Within DFT (PBE), PdPtCo2O4 [C2/m] is found to have a volume of 10.5 Å³ per atom.

Within DFT (PBEsol), trigonal InGa3N3As [#156] is found to have a volume of 14.9 Å³ per atom.

Within CHGNet 0.3.0 (machine-learned potential), antifluorite K2ReBr6 [Fm-3m] (+2.4% biaxial strain in the (001) plane) (remark: not the ground state) is found to have a volume of 33.5 Å³ per atom. In the lab, unstrained K2ReBr6 (Fm-3m) shows a volume of 31.65 Å³/atom (diffraction).

monoclinic FeCoNi2 [#8] ((001) biaxial strain, ε = +2%) was studied in MACE-MPA-0 (machine-learned potential), where its volume equals 11.4 Å³ per atom.

cubic CsSnBr3 was studied in CHGNet 0.3.0 (machine-learned potential), where its volume equals 41.5 Å³ per atom.

trigonal GaScBN3 [#156] was studied in PET-OMAD-S (machine-learned potential), where its volume equals 10.4 Å³ per atom.

KLaTiO4 [P4/nmm] (+1% biaxial strain in the (001) plane) was studied in CHGNet 0.3.0 (machine-learned potential), where its volume equals 14.7 Å³ per atom. As measured, unstrained KLaTiO4 (P4/nmm) has a volume of 14.20 Å³/atom (298 K, diffraction).

Within MACE-MPA-0 (machine-learned potential), orthorhombic FeCoNi [#44] (+2% strain applied along the [100] axis) is found to have a volume of 11.4 Å³ per atom.

trigonal CoNi7Si4 [#164] was studied in MACE-MPA-0 (machine-learned potential), where its volume equals 10.9 Å³ per atom.

cubic Ba4HfZr3O12 [#229] ((001) biaxial strain, ε = -1%) was studied in DFT-LDA, where its volume equals 14.1 Å³ per atom.

Within DFT (PBEsol), rhombohedral Pb4SSe3 [#166] (-1% strain applied along the [11-20] axis) is found to have a volume of 27.6 Å³ per atom.

Within DFT (PBEsol), InGa2AlO6 [R3] (+1.5% uniaxial strain along [0001]) is found to have a volume of 10.1 Å³ per atom.

rhombohedral Hf2ZrCAs [#160] was studied in TPSS, where its volume equals 17.7 Å³ per atom.

tetragonal K2ZrMoS6 [#123] (at 6 GPa) was studied in r2SCAN meta-GGA, where its volume equals 21.9 Å³ per atom.

orthorhombic NbW [#65] (-1.5% strain applied along the [010] axis) was studied in optB88-vdW, where its volume equals 17.0 Å³ per atom.

tetragonal CdZnTe2 [#115] was studied in DFT (PBE), where its volume equals 33.0 Å³ per atom.

monoclinic InGaAlP3 [#8] (-1.5% strain applied along the [010] axis) was studied in SevenNet-0 (machine-learned potential), where its volume equals 22.4 Å³ per atom.

2H-CuInO2 [#194] ((11-20) biaxial strain, ε = +0.8%) was studied in PET-MAD-S 1.6 (machine-learned potential), where its volume equals 13.7 Å³ per atom. Experimentally, unstrained CuInO2 (R-3m) has a volume of 13.60 Å³/atom (diffraction).

Within r2SCAN+D3(BJ), trigonal Ga3PSb2 [#156] (at 3 GPa) is found to have a volume of 24.4 Å³ per atom.

Within PET-OMat-S+D3(BJ) (machine-learned potential), GaAl3O6 [R3] is found to have a volume of 8.9 Å³ per atom.

rhombohedral HfTaCSi [#160] was studied in SevenNet-0 (machine-learned potential), where its volume equals 14.8 Å³ per atom.

Hf2Ti2Si3Ge [Pm] was studied in DFT (PBEsol), where its volume equals 15.9 Å³ per atom.

Au [Fm-3m] was studied in MACE-MPA-0 (machine-learned potential), where its volume equals 18.1 Å³ per atom. Experimentally, it has a volume of 16.88 Å³/atom (293 K, diffraction).

Within DFT (PBEsol), Au3Sn2Sb2 [Cm] is found to have a volume of 23.2 Å³ per atom.

monoclinic Si5Ge7 [#5] was studied in PET-OMat-S (machine-learned potential), where its volume equals 20.2 Å³ per atom.

orthorhombic Cd3SeTe2 [#44] was studied in Stillinger-Weber (force field), where its volume equals 31.8 Å³ per atom.

Within AM05, trigonal Ga2AlP2As [#156] (at 6 GPa) is found to have a volume of 20.0 Å³ per atom.

Within vdW-DF-C09, KLaSiS4 [P21/m] (+1.2% biaxial strain in the (001) plane) is found to have a volume of 24.8 Å³ per atom.

cubic HfSi2 [#225] was studied in r2SCAN meta-GGA, where its volume equals 20.2 Å³ per atom. Experimentally, HfSi2 (Cmcm) has a volume of 16.23 Å³/atom (diffraction).

Ge3Si7 [Imm2] was studied in SevenNet-0 (machine-learned potential), where its volume equals 21.3 Å³ per atom.

Within DFT (PBE), monoclinic In4P2AsSb [#6] is found to have a volume of 29.7 Å³ per atom.

orthorhombic Ti2SiGe [#47] ((001) biaxial strain, ε = +0.5%) was studied in PET-OMat-S (machine-learned potential), where its volume equals 15.5 Å³ per atom.